Simulation summary

With v2-sregTM, we obtain for FePd2Cu (space group P4/mmm) a net spin moment of 0.88 Bohr magnetons per atom.
Calculations on Ba2Cd (space group I4/mmm, #139) with DFT-r2SCAN yield an atomic volume of 47.3 Å³ per atom. Measurements on Ba2Cd (I4/mmm) find a volume of 46.23 Å³/atom (diffraction).
With PET-OMat-S (machine-learned potential), we obtain for Co2Ir3Pt (space group P3m1, #156) an E_f of 0.06 eV per atom.
With PET-OMat-S (machine-learned potential), we obtain for Ge2HfNi2V (space group Pmm2, #25) (2/2 SL) an E_f of -0.42 eV per atom.
Calculations on CrCu3 (space group Pm-3m, #221) with PBEsol+SOC (remark: not the ground state; doubtful) yield a net spin moment of 1.02 Bohr magnetons per atom.
With HSE12, we obtain for CaRhSi (space group P4/nmm, #129) a computed band gap of 0.00 eV.
Calculations on Ba2Br2CNP (space group Cm, #8) with DFT-r2SCAN yield an avg. distance from Br to its 4 NNs of 3.319 angstrom.
Calculations on Si2Ta (space group Fddd, #70) with DFT-PBEsol yield an atomic volume of 14.4 Å³ per atom. In the lab, Si2Ta (P6422) shows a volume of 14.47 Å³/atom (diffraction).